Task: estimate the r²SCAN result for Ac2MgHfO6 (P21/c).
Answer: volume 13.6 Å³/atom

Task: estimate the r²SCAN result for Pb(OH)Cl (P63mc).
Answer: volume 18.8 Å³/atom
Experiment gives Pb(OH)Cl (C2/m) a volume of 17.49 Å³/atom (diffraction).